## Li6FeNiN4 in I222, neutral H interstitial, 24-atom cell, from the pure elements
MACE-MPA-0 (machine-learned potential) results
ΔEf: 0.3 eV

## AlBP2 in P3m1, neutral B monovacancy (V_B) (site 2 of 3), 48 atoms per supercell
GGA-PBEsol results
computed E_gap (HOMO-LUMO): 0.000 eV

## WAl5 in P6322, neutral Al vacancy (site 1 of 3), 36-atom cell
DFT-LDA results
density of electronic states g(E) within roughly 0.4 eV on either side of the Fermi level: 0.268 states/eV per atom

## h-GaTe, free-standing 2D crystal, 1L nanosheet
r²SCAN results
electron affinity: 3.7 eV

## Hf2Ge in I4/mcm, neutral O in an interstitial position (O_i), 24-atom cell, Hf-rich growth conditions
r²SCAN results
remark: doubtful: it includes the strain energy of another functional's geometry
ΔEf: -4.3 eV

## Al2Cu in P-3m1, Pd replacing Cu (Pd_Cu), 1 of 9 replaced
DFT-LDA results
remark: doubtful
density of electronic states g(E) within roughly 0.4 eV on either side of the Fermi level: 0.251 states/eV per atom

## In7P2As5 in R3m, neutral In monovacancy (V_In) (site 2 of 7), 42-atom simulation cell, with respect to the elemental phases
DFT-LDA results
remark: doubtful: it includes the strain energy of another functional's geometry
ΔEf: 3.7 eV

## O'3-NaNiO2 in C2/m, (100) slab, thickness t = 7.5 Å
GGA-PBEsol results
electron work function: 5.3 eV

## InGaS3 in R3c
HSE06@PBE results
computed bandgap: 1.3 eV
measured: InGaS3 (P61): band gap 2.73 eV (imaging spectroscopic ellipsometry)

## HfO2 in P42/nmc, (100) surface, 3.5 Å film
GGA-PBE results
ionization potential (IP): 5.9 eV

## NaCl-type AlAs
PET-OMat-S (machine-learned potential) results
volume per atom: 19 Å3/atom
measured: AlAs (F-43m): volume 22.67 Å³/atom (diffraction)

## NiCu in P4/nmm
GGA-PBEsol results
density of states at the Fermi level: 1.292 states/eV per atom
Fermi velocity averaged over the Fermi surface: 2.258 10⁵ m/s
spin polarization near EF: -64.44 %
largest single-site spin moment (m_max): 0.385 Bohr magnetons